Calculations on antifluorite Ca2Si with r2SCAN meta-GGA yield a vibrational Helmholtz free energy at 50 K of 32 meV atom⁻¹, a vibrational Helmholtz free energy at 100 K of 29 meV atom⁻¹, a vibrational Helmholtz free energy at 200 K of 13 meV atom⁻¹, a vibrational Helmholtz free energy at 298 K of -15 meV atom⁻¹, a vibrational Helmholtz free energy at 600 K of -143 meV atom⁻¹ and a vibrational Helmholtz free energy at 1000 K of -371 meV atom⁻¹.

Calculations on Na2SiO3 in Cmc21 with r2SCAN meta-GGA yield a mean atomic volume of 13 A^3/atom. In the lab, Na2SiO3 (Cmc21) shows a volume of 12.58 Å³/atom (diffraction).

Calculations on W2MoSe4S2 in P3m1 with r2SCAN+rVV10 yield a shortest W–S distance of 2.43 Å, a shortest Mo–Se distance of 2.52 Å and a shortest W–Se distance of 2.52 Å.

Calculations on holes in Zr2CaSrO6 in Cmmm with HSE06 + SOC yield a Seebeck coefficient (1e+18 cm⁻³ doping, 900 K) of 827 μV K⁻¹, a Seebeck coefficient (1e+19 cm⁻³ doping, 900 K) of 629 μV K⁻¹, a Seebeck coefficient (1e+20 cm⁻³ doping, 900 K) of 432 μV K⁻¹ and a Seebeck coefficient (1e+21 cm⁻³ doping, 900 K) of 248 μV K⁻¹.